DFT results

orthorhombic palladium diselenide (Pbca)
functional: r²SCAN
length of lattice vector a: 5.770 Å
unit-cell edge length b: 5.911 Å
c-axis lattice parameter: 8.130 Å
measured: a = 5.741, b = 5.866, c = 7.691 Å (powder, on the paper's own axes)